At the DFT-PBE level, the (101̄0) facet of trigonal Ga₅AlN₆ (space group P31m, #157) (4.8-Å-thick slab) shows a specific surface energy of 1.7 J/m². According to optB88-vdW, W_{Sc} (site 2 of 2) in hexagonal Sc₆CdIn (space group P6̄m2, #187) (1 out of 18) (remark: doubtful: the average over energy may be far from the value at the Fermi level itself, and can even change the other way) has a DOS within ~0.4 eV of EF of 1.239 states/eV per atom. When ZnS (phase not stated) is measured, the ionisation energy is 7.5 eV (photothreshold). According to HSE06@PBE, the (10-10) surface of 4H-ZnS (space group P63mc) (13.3 Å film) has an ionization potential (IP) of 6.7 eV. According to DFT (LDA), the (1 1 0) facet of orthorhombic KMnFeAs₂ (space group Cmme, #67) (4.9-Å-thick slab) has a calculated band gap Eg of 0.0 eV. At the DFT-PBEsol level, the (112̄0) facet of trigonal Si₂CGe (space group P3m1, #156) (8.6-Å-thick slab) shows an average nearest-neighbor distance ⟨dNN⟩ of 2.056 Å, a z_max − z_min of the slab's atomic positions of 8.586 Å and a closest atom–atom distance of 1.758 Å. When GaP (cubic, F-43m) is measured, the electron affinity is 4 eV. According to DFT-PBE, the (101̄0) facet of hexagonal GaP (9.9-Å-thick slab) has an electron affinity χ of 3.8 eV. According to DFT-r2SCAN, the (1 1 0) facet of monoclinic TiW₆ (space group C2/m, #12) (13.0-Å-thick slab) has a calculated band gap Eg of 0.0 eV. At the DFT (LDA) level, the (101̄0) facet of rhombohedral VTaC₂ (space group R3̄m, #166) (3.5-Å-thick slab) shows a specific surface energy of 3.2 J/m². At the DFT-PBE level, Cd_{Ga} in orthorhombic Ga₂AlN₃ (space group Immm, #71) (1 out of 10) (remark: doubtful: it includes the strain energy of another functional's geometry) shows a substitution energy of 3.1 eV. At the PET-OMat-S+D3(BJ) (machine-learned potential) level, Sb_{In}⁰ (site 4 of 4) in monoclinic In₄GaAlSb₆ (space group Pm, #6) (24-atom supercell, referenced to the pure elements) shows a formation enthalpy of 1.2 eV. According to PBE+D3(BJ), monoclinic Hf₃S₃Te₂Se (space group C2/m, #12) has a V/N of 24 A^3/atom. According to PET-OMat-S (machine-learned potential), hexagonal Ti₃Co₃SiGe₂ (space group P6̄, #174) has a V/N of 14 A^3/atom. At the DFT-r2SCAN level, Ca3La3CdPb (space group R-3m) shows a c33 of 61.76 GPa, a c44 of 19.37 GPa, a Poisson's ratio (Voigt–Reuss–Hill average) of 0.246, a longitudinal sound velocity vl (polycrystalline) of 3.226 km s⁻¹, a vt (polycrystal) of 1.873 km s⁻¹ and a Debye temperature ΘD from the average sound velocity of 192.9 K. At the RPBE level, the (101̄0) facet of AlN (5.4-Å-thick slab) (remark: doubtful: it includes the strain energy of another functional's geometry) shows a specific surface energy of 1.9 J/m². According to revPBE+D3(BJ), a freestanding sheet of monoclinic BiSb₅Se₃Te₆ (space group Cm, #8) (1 monolayer) has a calculated band gap Eg of 0.7 eV. At the HSE06@PBE level, the (11-20) surface of MgZnO2 (space group P3m1) (8.2 Å film) shows an electron affinity χ of 3.4 eV. At the DFT-PBEsol level, monoclinic Pd₃Pt₂NiSiGe₂ (space group Pm, #6) shows a DOS within ~0.4 eV of EF of 0.251 states/eV per atom and a ΔH_mix relative to Pd₃Pt₂NiGe₃ (Pm) and Pd₃Pt₂NiSi₃ (Pm) of 2.452 meV/atom. According to WC, the (100) surface of TiWO5 (space group Pmn21) (7.6 Å film) has a calculated lowest direct band-gap energy E_dir of 2.262 eV. According to PBE+D3(BJ), the (100) surface of Bi2O2S (space group I4/mmm) (3.8 Å film) has an ionization potential (IP) of 4.9 eV. According to HSE06@PBE, cubic SrMgAlTaO₆ (space group F4̄3m, #216) has a calculated band gap Eg of 3.5 eV. According to DFT-PBE, the (0 1 0) facet of orthorhombic AuCuSn₈ (space group C222, #21) (5.9-Å-thick slab) has an average nearest-neighbor distance ⟨dNN⟩ of 2.765 Å, a z_max − z_min of the slab's atomic positions of 2.768 Å and a closest atom–atom distance of 2.750 Å. According to DFT-PBE, the (0 1 0) facet of orthorhombic PtPdGe₂ (space group Pmn2₁, #31) (5.8-Å-thick slab) has a DOS within ~0.2 eV of EF of 0.575 states/eV per atom. At the DFT-PBEsol level, the (001) surface of BaSi (space group Cmcm) (4.1 Å film) shows a specific surface energy of 0.6 J/m². In experiments on Si (Fd-3m), the volume is 20.02 Å³/atom (300 K, diffraction). According to Tersoff (force field), monoclinic Si (space group C2/m, #12) has a V/N of 21 A^3/atom.